Calculations on MgTi5Al2 (space group Cmmm) with MACE-MPA-0 (machine-learned potential) yield a V/N of 17.1 Å3/atom. Calculations on hexagonal C2 P1 Ti3 (space group #194) with PET-MAD-S 1.6 (machine-learned potential) yield a V/N of 11.7 Å3/atom. When unstrained Ni3Sn (P63/mmc) is measured, the volume is 12.89 Å³/atom (diffraction). Calculations on hexagonal Ni3Sn (-0.8% biaxial strain in the (10-10) plane) with r2SCAN yield a V/N of 12.4 Å3/atom. Calculations on orthorhombic Mo-Ga compound MoGa (space group #63) with PBEsol yield a V/N of 14.8 Å3/atom.